orthorhombic silicon diarsenide
functional: rev-vdW-DF2
formation enthalpy: -0.07 eV per atom
experimental value: formation enthalpy = -11.1 kJ/mol, or -0.03835 eV/atom (298 K, direct synthesis drop calorimetry)

diniobium pentoxide in Cmmm, orthorhombic
functional: MPB, on r²SCAN with the gap of HSE06
min. wavelength for anomalous dispersion (negative β2) in a waveguide: 766 nm

cubic barium zirconium oxide in Pm-3m, cubic
functional: r²SCAN with the gap of HSE06, with independent particles
maximum principal index of refraction at λ = 633 nm: 2.07

W3Al in Pm-3n
functional: the bands' velocities (r²SCAN, with PBEsol's spin-orbit correction)
Drude plasma energy at the r2SCAN level, with any correction for the spin-orbit interaction: 4.59 eV

AuAsO₄ in C2/c, monoclinic
functional: r²SCAN+U
shear modulus: 16 GPa
modulus of elasticity in tension: 40 GPa

Fe₄CoGa in P4/mmm, tetragonal
functional: r²SCAN
formation enthalpy: -0.08 eV per atom

PbLa₂Se₄ in I-42d, tetragonal
functional: r²SCAN
λ (r2SCAN, electron doping of 0.1 e/atom): 0.70
ω_log (r2SCAN, electron doping of 0.1 e/atom): 6.9 meV
r2SCAN superconducting transition temperature from anisotropic theory with 0.1 added electrons per atom: 2.4 K
Tc at 0.1 e/atom electron doping (r2SCAN): 2.6 K

La₃Cu₂(001) slab in I4/mmm, tetragonal
functional: r²SCAN
surface energy: 0.68 J m-2

Mg₂MnGa₃ in R-3m, rhombohedral
functional: r²SCAN
formation enthalpy: -0.19 eV per atom

Y₂Mo₄O₁₅ in P2₁/c, monoclinic
functional: r²SCAN
magnetic moment per atom: 0.00 μ_B/atom

SrAu2Sb2 in P21/m
functional: the bands' velocities (r²SCAN, with PBEsol's spin-orbit correction)
Drude plasma energy at the r2SCAN level, with any correction for the spin-orbit interaction: 3.54 eV

Pb₂Ga₂S₅ in Pbca, orthorhombic
functional: HSE06, with r²SCAN's spin-orbit correction
theoretical energy gap of the photodiode's absorbing layer: 1.97 eV